When Mg4SnTaN6 (C2) is calculated with r²SCAN, the theoretical band gap is 0.00 eV.

We ran r2SCAN+rVV10 on CuZn2InTe2Se2 (C2) and found that its theoretical band gap is 0.85 eV.

When MgGa2Te4 (I-4) is calculated with r²SCAN, the theoretical band gap is 1.84 eV.

We ran HSE on Na3SiTe3 (P21/c) and found that its theoretical band gap is 2.71 eV.

We ran r²SCAN on UAl3 (uranium trialuminide) (I4/mmm) and found that its theoretical band gap is 0.00 eV. Measurements on UAl3 (Pm-3m) find a band gap of 0 eV (a metal, no gap).

We ran HSE on BiSc3O6 (Ia-3) and found that its theoretical band gap is 3.08 eV.

We ran GW (G₀W₀@r2SCAN) on LaLuS3 (Pnma) (start: r²SCAN) and found that its theoretical band gap is 4.01 eV.

When KCu3Zr2O6 (C2/m) is calculated with HSEsol, the theoretical band gap is 3.56 eV.